r2SCAN+rVV10 gives K1 Na3 O5 W1 [C2/m] a ΔH_f of -2.19 eV atom⁻¹.

vdW-DF-cx gives Tl2ZrO3 [P21/m] a ΔH_f of -2.04 eV atom⁻¹.

r2SCAN predicts that Pr1 Rh2 Si2 [I4/mmm] has a ΔH_f of -1.14 eV atom⁻¹.

r2SCAN+rVV10 predicts that Au2 Bi5 Sr5 [C2/m] has a ΔH_f of -0.89 eV atom⁻¹.

r2SCAN predicts that As1 Cr1 Na1 O5 [C2/c] has a ΔH_f of -1.86 eV atom⁻¹.

PBE0 predicts that gamma-Mg2GeO4 has a ΔH_f of -2.43 eV atom⁻¹.

r2SCAN+rVV10 predicts that olivine LiCoAsO4 has a ΔH_f of -1.63 eV atom⁻¹.

r2SCAN predicts that Ba2 Bi3 [Immm] has a ΔH_f of -0.94 eV atom⁻¹.

r2SCAN+rVV10 predicts that NaBiS2 [R-3m] has a ΔH_f of -0.89 eV atom⁻¹.

r2SCANh predicts that As1 O48 Sr8 Ta15 [P1] has a ΔH_f of -3.21 eV atom⁻¹.

r2SCAN+rVV10 gives C1 Cu1 F3 O3 Se1 [R-3] a ΔH_f of -1.00 eV atom⁻¹.

r2SCAN predicts that Al1 Na4 O12 P1 Si2 Zr1 [Cc] has a ΔH_f of -2.83 eV atom⁻¹.

r2SCAN+rVV10 predicts that As2 Ba2 Ca1 [P21/c] has a ΔH_f of -1.38 eV atom⁻¹.

r2SCAN+rVV10 gives Ca2Cl3F [C2/c] a ΔH_f of -3.15 eV atom⁻¹.

vdW-DF3-opt2 gives Ge1 Te4 Zr1 [Cmc21] a ΔH_f of -0.52 eV atom⁻¹.

r2SCAN predicts that Al3 In1 Nb12 [Pmmm] has a ΔH_f of -0.18 eV atom⁻¹.

r2SCAN predicts that In2 Sc1 [Cmmm] has a ΔH_f of -0.47 eV atom⁻¹.

r2SCAN predicts that Mg2GaSbO6 [R3] has a ΔH_f of -2.29 eV atom⁻¹.

r2SCAN predicts that B6 Hf1 O18 Sr6 Zn1 [R-3] has a ΔH_f of -3.00 eV atom⁻¹.

r2SCAN gives Ag1 Al1 Mg2 [Fm-3m] a ΔH_f of -0.04 eV atom⁻¹.

r2SCAN+rVV10 predicts that Cl3 Ir1 La3 [I4132] has a ΔH_f of -1.97 eV atom⁻¹.

Experiment gives Hg2 Na5 (phase not stated) a formation enthalpy of -93.8 kJ/mol. r2SCAN predicts that Hg2 Na5 [Ibam] has a ΔH_f of -0.17 eV atom⁻¹.

r2SCAN+rVV10 predicts that Li9AgCd2 [P-3m1] has a ΔH_f of -0.13 eV atom⁻¹.

Experiment gives CeSiO4 (I41/amd) a formation enthalpy of -1972 kJ/mol (powder, 298 K, oxide melt solution calorimetry). r2SCAN gives zircon-type CeSiO4 a ΔH_f of -3.35 eV atom⁻¹.

r2SCAN gives Ba1 Hf3 N4 [P63/mmc] a ΔH_f of -1.68 eV atom⁻¹.

r2SCAN+rVV10 gives C4H6O3 [P21/c] a ΔH_f of -0.53 eV atom⁻¹.

r2SCAN gives Co1 Cu3 Zr4 [Pmm2] a ΔH_f of -0.17 eV atom⁻¹.

HSE06 gives Bi2 O9 Sn3 [P63/m] a ΔH_f of -1.27 eV atom⁻¹.

r2SCAN predicts that HfP2O7 [P21/c] has a ΔH_f of -2.89 eV atom⁻¹.

r2SCAN gives O5 Si1 V2 [P-1] a ΔH_f of -2.77 eV atom⁻¹.

As measured, Sb3 Y5 (P63/mcm) has a formation enthalpy of -888.4 kJ/mol (powder, high-temperature direct synthesis calorimetry). PBEsol gives Sb3 Y5 [P63/mcm] a ΔH_f of -1.04 eV atom⁻¹.

rev-vdW-DF2 gives InSbSe [Pnma] a ΔH_f of -0.33 eV atom⁻¹.